Simulation summary

Crystal; Symmetry; System; Theory; Remark; Result; experiment
MgCu2Zn6; C2/m; -; r2SCAN meta-GGA; -; cell volume per atom 13.9 A^3/atom; -
Mg4NiSTe4; #82; -; LAK; -; "density of electronic states g(E) within roughly 0.2 eV on either side of the Fermi level 0.433 states/eV per atom; spin polarisation in the vicinity of the Fermi level -100 %; largest local spin magnetic moment μ_spin 1.267 μB"; -
Sn2HfF8; #12; -; GW (G₀W₀@HSE06); -; calculated band gap 6.87 eV; -
Zr3SSe2Te3; P3m1; on the lattice of Pt3SSe2Te3; SCAN; -; density of electronic states g(E) within roughly 0.2 eV on either side of the Fermi level 0.223 states/eV per atom; -
Li3SeH; #221; ε_biax = +0.5% in the (111) plane; PET-OMat-S+D3(BJ) (machine-learned potential); -; cell volume per atom 11.3 A^3/atom; -
C3H5N3O8; Cmc21; -1% biaxial strain in the (001) plane; PET-OMat-S+D3(BJ) (machine-learned potential); -; cell volume per atom 10.4 A^3/atom; unstrained C3H5N3O8 (Cmc21): volume = 10.48 Å³/atom (293 K, diffraction)
Sb2Ga2Se3Te3; #10; [010], [100] shear strain component = +3.6%; TASK; -; calculated band gap 0.00 eV; -
alpha-B2O3; P3121; -3% uniaxial strain along [0001]; GLLB-SC; doubtful: the result may have an error that comes from the set-up or the analysis; average electron effective mass 2.25 m_e; -
Ca6SiGe5; #5; -; r2SCAN meta-GGA; -; average Ca-site bond length (7 nearest neighbors) 3.139 Å; -
KZn4As3; #123; -; optPBE-vdW; -; cell volume per atom 22.8 A^3/atom; -
CaAgSb; #187; -; r2SCAN meta-GGA; -; "crystal density 5.730 g/cc; ⟨d_NN⟩ 2.922 Å; unit-cell edge length a 4.687 Å; lattice parameter c 12.32 Å; average Ca-site bond length (12 nearest neighbors) 3.398 Å"; -
SnHfReS6; P3m1; -; DFT-LDA; -; magnetic moment 0.08 μ_B/atom; -
Pt10PbGe; #47; -; DFT (PBEsol); -; formation enthalpy -0.07 eV per atom; -
Pt3Mg; I4/mmm; -; DFT (PBEsol); -; formation enthalpy -0.47 eV per atom; Pt3Mg (Pm-3m): formation enthalpy = -178 kJ/mol (powder, 298 K, solution calorimetry in tin)
Mg2SnSiN4; #121; -; r2SCAN meta-GGA; -; optical transition energy (median) 7.676 eV; -
UPt2In; #139; ε_biax = +1% in the (001) plane; OFR2; -; "density of electronic states g(E) within roughly 0.4 eV on either side of the Fermi level 1.205 states/eV per atom; largest local spin magnetic moment μ_spin 1.851 μB"; -